First-principles data

Calculations on CdMg4Te5(11-20) (R3m) (t_film = 9.1 Å) with SCAN yield a computed energy gap of 2.63 eV.
Calculations on the (10-10) surface of Na6OTe2 (P-3m1) (11.8 Å film) with DFT-PBEsol yield a conduction band minimum below the vacuum level of 3.21 eV.
With DFT (r2SCAN), we obtain for GaNi14Ta (P4/mmm) a unit-cell edge length a of 5.009 Å and a lattice parameter c of 7.050 Å.
Calculations on Ni3P (Cmcm) with r2SCAN+rVV10 yield a mean atomic volume of 10.6 Å3/atom. Measurements on Ni3P (I-4) find a volume of 10.98 Å³/atom (diffraction).
With DFT (r2SCAN), we obtain for a neutral Ti vacancy defect (site 2 of 2) in As4Ni4Ti3 (I-42m) (cell size N_atoms = 33) an average outward relaxation of the first-neighbor shell around the defect of -0.080 Å and a largest displacement of a host atom of 0.109 Å.
With PBEsol+D3(BJ), we obtain for a Cl atom occupying an O lattice site (site 2 of 4) in CaO4Sb (P-1) (1 out of 16) a cell spin magnetic moment of 1 Bohr magnetons and a highest spin magnetic moment among all atomic sites of 0.229 Bohr magnetons.
Calculations on a Cd atom occupying a Hf lattice site in rock-salt HfN (12.5% Cd substitution) with HISS yield a DOS within ~0.4 eV of EF of 0.226 states/eV per atom.
With WC, we obtain for Al2MoRu3 (Cmmm) a DOS within ~0.4 eV of EF of 0.394 states/eV per atom.
Calculations on SrZn2(11-20) (P6_3/mmc) (t_film = 8.7 Å) with DFT-PBEsol yield a surface energy of 0.76 J m-2.
With DFT (r2SCAN), we obtain for an In atom occupying a Ga lattice site (next to 8 Ga and 4 La) in Ga6LaSc (P4/mmm) (1 out of 24) a unit-cell edge length a of 4.313 Å, a lattice parameter c of 8.488 Å, a ⟨d⟩ from the doped site to its 12 NNs of 3.159 Å and a per-atom volume change ΔV/V0 of 1.160 %.
With DFT (r2SCAN), we obtain for Ag3AsSe4 (Pmn21) a unit-cell edge length a of 8.084 Å, a b-axis length of 7.423 Å, a lattice parameter c of 6.750 Å, a theoretical density of 5.858 g cm⁻³, an average distance from each atom to its closest neighbor of 2.453 Å and a minimum distance between any two atoms of 2.356 Å.
With DFT-PBEsol, we obtain for Co3Ge2(10-11) (R-3m) (t_film = 16.6 Å) a computed energy gap of 0.00 eV.
With DFT-PBEsol, we obtain for TaNi2Al (Fm-3m) a mean atomic volume of 13.0 Å3/atom.
Calculations on O8P2SrV (C2/m) with r2SCAN0 (remark: doubtful) yield a computed largest energy gap near the Fermi level of 4.023 eV.
Calculations on Nb2S8VW (Pmm2) with r2SCAN+D3(BJ) yield a DOS within ~0.4 eV of EF of 0.316 states/eV per atom and a highest spin magnetic moment among all atomic sites of 1.231 Bohr magnetons.
Calculations on a nanosheet of antimonselite (Sb2Se3) (2-layer-thick film) with DFT (LDA) yield a conduction band minimum below the vacuum level of 4.60 eV. In the lab, Sb2Se3 (Pnma) shows an electron affinity of 4.15 eV.